Simulation summary

When Ruddlesden-Popper Ba$_{2}$O$_{4}$Sn is calculated with PBEsol, the lowest q = 0 optical phonon frequency ν$_{opt}$ (minus sign if imaginary) is 86.73 cm⁻¹, the average ε$_{∞}$ is 4.399, the isotropically averaged refractive index n(λ → ∞) is 2.097 and the n$_{e}$ − n$_{o}$ is 0.037.

We ran LDA on Se$_{6}$SnW$_{2}$ (space group C2/m, no. 12) and found that its mean atomic volume is 21.7 Å3/atom.

We ran rVV10 on HfS$_{3}$Se$_{3}$V$_{2}$ (space group P3m1, no. 156) and found that its mean atomic volume is 21.2 Å3/atom.

When HgMgTe$_{4}$Zn$_{2}$ (space group P3m1, no. 156) is calculated with PBE0, the compression modulus is 43 GPa.

When Ga7P2N2Sb3 (space group R3m) is calculated with SevenNet-l3i5 (machine-learned potential), the formation energy per atom is -0.02 eV/atom.

We ran HSE06 on AlPtW (space group P4/nmm, no. 129) and found that its density of states within about 0.2 eV of the Fermi energy is 0.276 states/eV per atom.

We ran MACE-MPA-0 (machine-learned potential) on BNiRh$_{2}$Y (space group P4/mmm, no. 123) and found that its formation energy per atom is -0.70 eV/atom.

When YNi4Ga (space group Cmmm) is calculated with PET-OMat-S (machine-learned potential), the formation energy per atom is -0.49 eV/atom.

In the lab, Cu2ZnSnS4 (I-42m) shows a thermal conductivity of 3 W/(m K) (300 K, measured total conductivity of a poor electrical conductor). We ran PBEsol on Cu2ZnSnS4 (space group I-42m) and found that its lowest q = 0 optical phonon frequency ν$_{opt}$ (minus sign if imaginary) is 73.30 cm⁻¹, its κ$_{l}$,avg (300 K) is 13.05 W/(m K), its lattice thermal conductivity perpendicular to the c axis at 300 K is 13.69 W/(m K), its κ$_{L}$ along the c axis at 300 K is 11.78 W/(m K) and its Tr(κ$_{L}$)/3 at 300 K with zero isotopic mass variance is 13.33 W/(m K).

We ran AM05 on Mg3Co2Cu (space group Cmmm) and found that its density of states within about 0.2 eV of the Fermi energy is 0.725 states/eV per atom.

We ran r2SCAN on Cs$_{2}$MgPbS$_{4}$ (space group I$\bar{4}$2m, no. 121) and found that its formation energy per atom is -1.09 eV/atom.

When CaRhO6Br (space group P312) is calculated with r2SCAN, the lowest q = 0 optical phonon frequency ν$_{opt}$ (minus sign if imaginary) is 186.1 cm⁻¹.